Computed values

SevenNet-l3i5 (machine-learned potential) run on CuInOTe (space group P4/nmm) (remark: without LO-TO splitting) finished: highest-frequency Γ mode without LO–TO splitting = 461 cm-1
HSE06 hybrid DFT run on NbMnNiAl (space group F-43m) finished: isotropic Poisson ratio (VRH) = 0.325, polycrystalline P-wave velocity = 6.451 km/s, isotropic aggregate VS = 3.282 km/s, Debye temperature derived from elastic moduli = 464.2 K
rev-vdW-DF2 run on PtP (space group R-3m) finished: formation energy from the elements = -0.25 eV/atom
optB86b-vdW run on RuSe4 (space group C2/m) finished: calculated bandgap energy = 0.00 eV
PET-OMat-S (machine-learned potential) run on Co5AgCu (space group I4mm) finished: formation energy from the elements = 0.20 eV/atom
r2SCAN+SOC run on Hf2Ge (space group I4/mcm) finished: mean atomic volume = 19.2 Å^3/atom
HSE06 hybrid DFT run on Al2B4As3PSb2 (space group Cm), +3% [010] uniaxial strain finished: me* = 0.33 m0
r2SCAN meta-GGA run on orthorhombic inverse perovskite Ca3SiO (space group Pnma), -0.75% [100] uniaxial strain finished: calculated direct band gap = 0.325 eV; vs measured: unstrained Ca3SiO (Pnma): band gap 0.87 eV (powder, diffuse reflectance)
r2SCAN meta-GGA run on Cd2BO3F (space group R-3c) finished: c33 = 66.17 GPa, c44 = 1.76 GPa, isotropic Poisson ratio (VRH) = 0.442
r2SCAN meta-GGA run on ordered In0.5Al0.5Te (space group Cm), +3% [100] uniaxial strain finished: mean atomic volume = 33.2 Å^3/atom
optPBE-vdW run on Mo2RuNiSi2 (space group F-43m) finished: density of states within about 0.4 eV of the Fermi energy = 0.914 states/eV per atom, spin polarization around the Fermi energy = 7.80 %, largest atomic spin magnetic moment = 0.499 μB
r2SCAN meta-GGA run on Sr2Sc2O5 (space group P4/mmm), -2% [100] uniaxial strain (remark: doubtful) finished: hole effective mass (harmonic mean over directions) = 1.178 m0
WC run on LuGaO3 (space group Pm-3m) finished: hole effective mass (harmonic mean over directions) = 0.772 m0
r2SCAN meta-GGA run on Ca4Ir2Pt2AlGa (space group C2) finished: density of states within about 0.2 eV of the Fermi energy = 0.427 states/eV per atom
GGA-PBEsol run on Pt5S5O3 (space group Cm) finished: density of states within about 0.4 eV of the Fermi energy = 0.339 states/eV per atom
r2SCAN+rVV10 run on Mg3CdZn2Te6 (space group Cm) (remark: doubtful: it includes the strain energy of another functional's geometry) finished: formation energy from the elements = -0.76 eV/atom
GGA-PBEsol run on Ba2OHI (space group P-1), P-1-ordered, unlike-pair fraction 57% (remark: doubtful: it relaxed to a cell whose proportions differ from the given one's by over 8%) finished: hole effective mass (harmonic mean over directions) = 2.930 m0, energy relative to the ordered C2/m structure = 6.153 meV atom⁻¹
r2SCAN meta-GGA run on WPd7 (space group I4/mmm) finished: mean atomic volume = 15.0 Å^3/atom
HSE06 hybrid DFT run on YAgMo2O8 (space group P-3m1) finished: mean atomic volume = 17.2 Å^3/atom
PET-OMat-S (machine-learned potential) run on HfZrCoSi2 (space group C2/m) finished: formation energy from the elements = -0.88 eV/atom
HSE06 hybrid DFT run on MoCr4Zn (space group F-43m) finished: K0 = 248 GPa
HSEsol run on BaLuTe2F (space group P4/mmm) finished: calculated bandgap energy = 1.52 eV
PBEsol+U run on CuMnGaS3 (space group P1), 90° magnetic spiral finished: magnetic moment = 0.00 μ_B/atom
r2SCAN+rVV10 run on hcp Fe, +3% [1-100] uniaxial strain finished: calculated bandgap energy = 0.00 eV; vs measured: unstrained Fe (Im-3m): band gap 0 eV (a metal, no gap)